Simulation summary

1. tetragonal BaSnO2 (space group P4/nmm, tetragonal): LDA hole mass (harmonic mean over directions) 1.719 m_e
2. Ba2RuNbO6 (space group P4/mmm), +3% biaxial strain in the (001) plane: r2SCAN magnetic moment 0.1 μB per atom
3. cubic Ca2FeI6 (space group Fm-3m, cubic), keeping the Sr2FeI6 lattice: LDA (remark: doubtful: the gap is so narrow that the bands may be crossed or inverted) calculated smallest direct gap 0.425 eV
4. trigonal Ti2Si3C5 (space group P3m1, trigonal), uniaxial strain ε = +1% along [0001]: PBEsol lowest optical phonon at the zone centre (negative if imaginary) 82.60 cm⁻¹
5. trigonal B4N3Sb (space group P3m1, trigonal): GFN1-xTB (tight binding) volume 9 Å³ per atom
6. InGaS3 (space group R-3), +0.75% uniaxial strain along [0001]: PBE energy relative to the unstrained cell 0.368 meV/atom, uniaxial stress, positive in tension 0.760 GPa
7. trigonal InAlN2 (space group P3m1, trigonal), uniaxial strain ε = -1.5% along [0001]: MACE-MPA-0 (machine-learned potential) volume 13 Å³ per atom
8. hexagonal TiSiC2 (space group P63mc, hexagonal), uniaxial strain ε = +3% along [0001]: PBE0 calculated band gap 2.6 eV
9. 1T-NiTe2 (space group P-3m1, trigonal), (0001) in-plane biaxial strain of +2%: r2SCAN+rVV10 calculated band gap 0.0 eV; vs observed: unstrained NiTe2 (P-3m1): band gap = 0 eV (a metal, no gap)
10. In2PSb (space group P3m1), -1% biaxial strain in the (0001) plane: SCAN density of states within about 0.2 eV of the Fermi level 0.030 states/eV per atom
11. h-ScN (space group P63/mmc): PET-OMAD-S (machine-learned potential) volume 13 Å³ per atom; vs observed: ScN (Fm-3m): volume = 10.94 Å³/atom (diffraction)
12. cubic CsBr (space group Fm-3m, cubic), keeping the CsCl lattice: revPBE electron effective mass 0.36 electron masses
13. monoclinic HfSnGe4Si2O16 (space group Cm, monoclinic), (100) in-plane biaxial strain of -3%: r2SCAN longest distance from Ge to its first shell of neighbours 1.937 Å, strain normal to the (100) plane 2.326 %
14. rhombohedral BiSbSeTe2 (space group R3m, rhombohedral), (0001) in-plane biaxial strain of +1.5%: PET-OMAD-S+D3(BJ) (machine-learned potential) volume 29 Å³ per atom
15. Nb5Te4 (space group I4/m): MACE-MPA-0 (machine-learned potential) volume 22 Å³ per atom; vs observed: volume = 21.63 Å³/atom (diffraction)
16. rutile TiO2 (space group P42/mnm, tetragonal), [110]–[001] shear strain: +1.8%: WC (remark: doubtful) electron effective mass 0.85 electron masses; vs observed: unstrained TiO2 (anatase, I41/amd): electron mass = 1 m_e (smallest effective mass, slightly oxygen-deficient)
17. BaCaF2Cl2 (space group P4mm), +0.8% uniaxial strain along [001]: LDA mean transverse strain -0.297 %
18. cubic BiFe3F12 (space group Im-3m, cubic): PBE+U lattice constant a 8.169 Å
19. tetragonal Hf5SiN8 (space group I-4, tetragonal): PET-OMat-S (machine-learned potential) formation energy -1.4 eV per atom
20. trirutile Li2TiF6: B3LYP calculated smallest direct gap 6.816 eV
21. cubic W6Ni16Si7 (space group Fm-3m, cubic): PBE lattice constant a 11.12 Å
22. trigonal CdZn3SeTe3 (space group P3m1, trigonal), pressure: 1.5 GPa: PBEsol calculated smallest direct gap 0.250 eV
23. FeP2 (space group Pnnm), on the lattice of FeAs2: r2SCAN hole mass (harmonic mean over directions) 1.617 m_e
24. orthorhombic PtPdGeSi (space group Pmc21, orthorhombic), uniaxial strain ε = -0.8% along [001]: PBEsol density of states within about 0.2 eV of the Fermi level 0.247 states/eV per atom, energy relative to the unstrained cell 0.574 meV/atom, uniaxial stress, positive in tension -1.345 GPa